Computed values

Task: estimate the DFT (PBEsol) result for neutral antisite Sb on the Nb sublattice (Sb_Nb) in A15 Nb₃Sb (32 atoms per supercell) (remark: doubtful: the average over energy may be far from the value at the Fermi level itself, and can even change the other way).
Answer: density of states within about 0.4 eV of the Fermi level 0.623 states/eV per atom

Task: estimate the DFT (PBEsol) result for CuAl2-type iron hemiboride.
Answer: density of states within about 0.4 eV of the Fermi level 0.875 states/eV per atom, spin polarisation near the Fermi level -4.66 % and largest spin moment on one atom 1.691 μB
In the lab, Fe2B (I4/mcm) shows an ordered moment of 1.9 μB (tetragonal CuAl2-type, for Fe).

Task: estimate the WC result for MgCdGa₇ [#44].
Answer: density of states within about 0.4 eV of the Fermi level 0.364 states/eV per atom

Q: What does DFT (LDA) give for substitutional Mo on the vanadium site (Mo_V) (8-fold site) in V₅CAs₃ [#193] (1 in every 20 substituted)?
A: The density of states within about 0.4 eV of the Fermi level is 0.881 states/eV per atom.

Task: estimate the DFT (r2SCAN) result for a neutral Ti vacancy in HfTi4N4 [I4/m] (36-atom cell).
Answer: density of states within about 0.4 eV of the Fermi level 0.404 states/eV per atom

Q: What does DFT (PBEsol) give for Zr substituting for Ti in TiV5W2 [I4/mmm] (1 in 4)?
A: The density of states within about 0.4 eV of the Fermi level is 1.369 states/eV per atom.

Task: estimate the DFT (r2SCAN) result for a neutral In vacancy in TlSe-type InGaSe2 [I4/mcm] (32-atom cell) (remark: doubtful: a reported test of magnetic order or of stability may not show what is said of it).
Answer: density of states within about 0.4 eV of the Fermi level 0.230 states/eV per atom

Q: What does HISS give for triiron silicide [#225]?
A: The density of states within about 0.4 eV of the Fermi level is 0.553 states/eV per atom, the spin polarisation near the Fermi level is -63.64 % and the largest spin moment on one atom is 3.056 μB.
Experiment gives it an ordered moment of 2.15 μB (Cu2MnAl type, for Fe, Fe II site).